Simulation summary

Q: What does PBE0@PBE give for GeF2 (space group Pnma) (-0.75% biaxial strain in the (001) plane)?
A: The computed Eg^dir is 6.321 eV.

Q: What does HSE06@PBE give for Hf2N2S (space group P63/mmc)?
A: The computed Eg^dir is 2.963 eV.

Q: What does PBEsol give for HfZrTi2N4 (space group Pmmm) (+1.6% biaxial strain in the (010) plane) (remark: without LO-TO splitting)?
A: The highest-frequency Γ mode without LO–TO splitting is 599 cm-1.

Q: What does LDA give for Cd2AsCl (space group P-6m2)?
A: The formation energy from the elements is -0.3 eV/atom.

Q: What does PBE give for ordered ScIn0.5Ga0.5O3 (space group Cm) (remark: doubtful)?
A: The directionally averaged hole effective mass (harmonic mean) is 1.640 m₀.

Q: What does LDA give for a free-standing 2D crystal of CoFePBr?
A: The DOS near EF (about ±0.2 eV) is 0.650 states/eV per atom.

Task: estimate the PBEsol result for Li2MnV3O8 (space group R3m) (on the lattice of Li2MnNb3O8).
Answer: ⟨dNN⟩ 1.985 Å and avg. NN distance at the V site (6 neighbors) 1.990 Å

Q: What does vdW-DF-C09 give for ordered RuCl1.5Br1.5 (space group Amm2) (+2% uniaxial strain along [100])?
A: The volume is 23 Å^3/atom.

Task: estimate the PBE result for ZrTi6N7 (space group R-3m).
Answer: DOS near EF (about ±0.4 eV) 0.419 states/eV per atom

Task: estimate the revPBE result for Li2CdPb (space group F-43m) (remark: doubtful).
Answer: ⟨vF⟩ 7.735 10⁵ m/s

Q: What does r2SCAN give for Nb3Al3C5 (space group P63/mmc) (on the lattice of Hf3Al3C5)?
A: The ⟨dNN⟩ is 2.121 Å and the avg. NN distance at the Nb site (6 neighbors) is 2.343 Å.

Q: What does LDA give for Mg2ZrGeO6 (space group Pmm2) (remark: doubtful: it includes the strain energy of another functional's geometry)?
A: The formation energy from the elements is -2.7 eV/atom.

In the lab, unstrained Cu2ZnSnSe4 (I-42m) shows a volume of 22.93 Å³/atom (diffraction).
Q: What does r2SCAN give for Cu2ZnSnSe4 (space group I-42m) (+1.5% biaxial strain in the (100) plane)?
A: The volume is 23 Å^3/atom.

Experiment gives GeO2 (rutile, P42/mnm) an optical gap of 5.35 eV (direct-allowed transition).
Task: estimate the PBEsol result for ideal beta-cristobalite germanium(IV) oxide.
Answer: computed Eg^dir 2.084 eV

Q: What does PET-MAD-S 1.6 (machine-learned potential) give for Ti2AlN MAX phase (-1% biaxial strain in the (0001) plane)?
A: The energy relative to the unstrained structure is 2.192 meV/atom and the average in-plane stress (tensile positive) is -2.647 GPa.

Task: estimate the PBE result for Hg3Zn2Se2Te3 (space group R3m) (+1.2% uniaxial strain along [11-20]).
Answer: energy relative to the unstrained structure 0.478 meV/atom and axial stress under uniaxial loading (tensile positive) 0.436 GPa